Calculated properties

Sr2AgCuS4 (C2/m) | DFT (PBEsol) | G_H: 16.27 GPa | VRH-averaged elastic modulus E: 44.14 GPa | Poisson's ratio from the Hill-averaged bulk and shear moduli: 0.356 | aggregate compressional wave velocity V_P: 4.138 km/s | aggregate shear-wave velocity V_S: 1.955 km/s | θ_D from the mean sound velocity: 229.8 K
Sn5Si3 (Amm2) | DFT (r2SCAN) (remark: without LO-TO splitting) | top zone-centre optical mode: 389 1/cm
Au2Al (C2/m) | DFT (r2SCAN) | mean atomic volume: 17.1 Å^3/atom
InB3N4 (P-43m) | DFT (PBEsol) | K_0: 277 GPa
In2GaP3 (P3m1) | MACE-MPA-0 (machine-learned potential) (remark: without LO-TO splitting) | top zone-centre optical mode: 344 1/cm
Au2GeS3 (Cc) | M06-2X | calculated minimum vertical band gap: 3.654 eV
MnRuP4 (P2/m) | hybrid DFT (HSE06) | mean density of states in a window of roughly ±0.2 eV centred on E_F: 0.038 states/eV per atom | spin polarization near E_F: -99.75 % | highest spin moment of any atom: 1.130 Bohr magnetons
In4BiSb2Se (I-42m) | DFT-LDA (remark: without LO-TO splitting) | top zone-centre optical mode: 174 1/cm
ZrNbP (I4/mmm) | hybrid DFT (HSE06) | mean atomic volume: 17.1 Å^3/atom; vs experiment: ZrNbP (Pnma): volume 17.08 Å³/atom (diffraction)
Hf2CAs (R3m) | TPSS | calculated electronic band gap: 0.00 eV
CdHgZn4Se6 (P3m1) | PET-OMat-S+D3(BJ) (machine-learned potential) | elastic stiffness coefficient c44: 17.17 GPa | Poisson's ratio from the Hill-averaged bulk and shear moduli: 0.339 | aggregate compressional wave velocity V_P: 3.763 km/s | aggregate shear-wave velocity V_S: 1.855 km/s | θ_D from the mean sound velocity: 212.9 K
Ti2Te (P6_3/mmc) | DFT (PBEsol) | ΔE_f: -0.34 eV/atom